According to GFN1-xTB (tight binding), ordered NbW0.5Mo0.5Se4 (Imm2, #44) (under biaxial strain of -1.5% in the (010) plane) has an average DOS within approximately ±0.4 eV of the Fermi level of 0.583 states/eV per atom.

At the PET-OMat-S (machine-learned potential) level, AlInN2 (R-3m) (+1.5% uniaxial strain along [0001]) shows an E(ε) − E(0) of 3.041 meV/atom and a uniaxial stress (tension positive) of 6.179 GPa.

According to MEAM (force field), Co3Fe2Ni (Pmm2, #25) has a lowest ω_opt(Γ) (< 0 if imaginary) of 64.07 cm⁻¹.

According to DFT-PBEsol, yttrium niobate (P2/c, #13) has an atomic volume of 12.0 Å³/atom. As measured, YNbO4 (C2/c) has a volume of 12.22 Å³/atom (diffraction).

At the DFT-PBE level, stannite copper manganese tin sulfide (under biaxial strain of -0.75% in the (100) plane) shows a magnetic moment of 0.61 μB per atom. In the lab, unstrained Cu2MnSnS4 (I-42m) shows a saturation moment per atom of 0.5875 μB (in a saturating field, 1.4 K, vibrating-sample magnetometry).

According to PBE+D3(BJ), Mg4SSe2Te (Amm2) (remark: doubtful: it includes the strain energy of another functional's geometry) has an E_f of -1.16 eV/atom.

At the PW91 level, platinum (Fm-3m, #225) (remark: doubtful) shows an average DOS within approximately ±0.4 eV of the Fermi level of 1.547 states/eV per atom.

According to DFT-r2SCAN, Ag3Sb (P63/mmc, #194) has an atomic volume of 21.0 Å³/atom. When Ag3Sb (Pmm2) is measured, the volume is 18.93 Å³/atom (diffraction).

At the DFT-PBE level, TaWCo6 (P-6m2, #187) (under biaxial strain of -3.6% in the (11-20) plane) shows an average DOS within approximately ±0.2 eV of the Fermi level of 0.894 states/eV per atom.

At the DFT-PBEsol level, IrRhCo2 (R-3m, #166) (remark: doubtful) shows a magnetic moment of 0.98 μB per atom.

At the DFT-PBEsol level, a 2D form of SnHfS2Se2 (remark: doubtful) shows a work function φ of 5.92 eV.

According to DFT-PBEsol, ordered Mg0.25Cd0.25Zn0.5S (P3m1, #156) (uniaxial strain ∥ [0001]: -1.5%) has an E(ε) − E(0) of 1.373 meV/atom and a uniaxial stress (tension positive) of -1.359 GPa.

At the DFT (LDA) level, ordered Ba0.5Sr0.25Ca0.25TiO3 (I4/mmm, #139) shows an a-axis length of 5.493 Å, a unit-cell parameter c of 15.51 Å, a mass density of 5.575 g/cm^3 and a mean nearest-neighbour (NN) spacing of 2.087 Å.

According to DFT (LDA), SrNbSbS6 (P312, #149) (uniaxial strain ∥ [0001]: +1.5%) has an E(ε) − E(0) of 0.503 meV/atom and a uniaxial stress (tension positive) of 0.447 GPa.

At the DFT-PBE level, ordered Rb0.5Li0.5TaO3 (Amm2, #38) (under biaxial strain of -1% in the (001) plane) shows an a-axis length of 7.894 Å, a b of 5.621 Å, a unit-cell parameter c of 5.841 Å, a mass density of 7.052 g/cm^3, a mean nearest-neighbour (NN) spacing of 2.013 Å and a d_min(Li–first shell) of 1.937 Å.

At the DFT-PBEsol level, rutile molybdenum dioxide (remark: doubtful) shows a largest atomic spin magnetic moment of 1.654 μB.

According to GW (G₀W₀@PBE), ordered Al0.75Ga0.25N (Pm-3m, #221) has a calculated min. direct gap of 3.491 eV. As measured, Al0.75Ga0.25N (alloy, wurtzite, P63mc) has a band gap of 5.25 eV (film, 300 K, deep-UV photoluminescence).

According to PBE+D3(BJ), ZrPtS4 (P2/m) (+1.6% biaxial strain in the (100) plane, other dimensions held) has a calculated min. direct gap of 0.873 eV.

At the DFT-PBEsol level, VTiSi2 (P21/m, #11) shows an atomic volume of 13.7 Å³/atom.

At the DFT-r2SCAN level, LaC6 (Pm-3m) shows a mass density of 4.698 g/cm^3, a mean nearest-neighbour (NN) spacing of 1.553 Å, an a-axis length of 4.209 Å and an average distance from the C site to its 5 nearest neighbors of 1.904 Å.

At the PBE+D3 level, a 2D form of SnCdO2 (remark: doubtful: it includes the strain energy of another functional's geometry) shows an E_f of -0.87 eV/atom.

According to DFT-PBEsol, niobium(V) oxide (P2/m, #10) has an energy per atom referenced to the I4/mmm structure of -143.5 meV/atom.

According to PET-OMAD-S (machine-learned potential), ScPb2NbO6 (Amm2) (+2% biaxial strain in the (100) plane) has an atomic volume of 14.1 Å³/atom.

At the HSEsol level, zinc blende cuprous bromide (under biaxial strain of +2% in the (111) plane) shows a calculated min. direct gap of 1.982 eV. In the lab, unstrained CuBr (cubic, F-43m) shows a band gap of 2.94 eV (300 K, direct).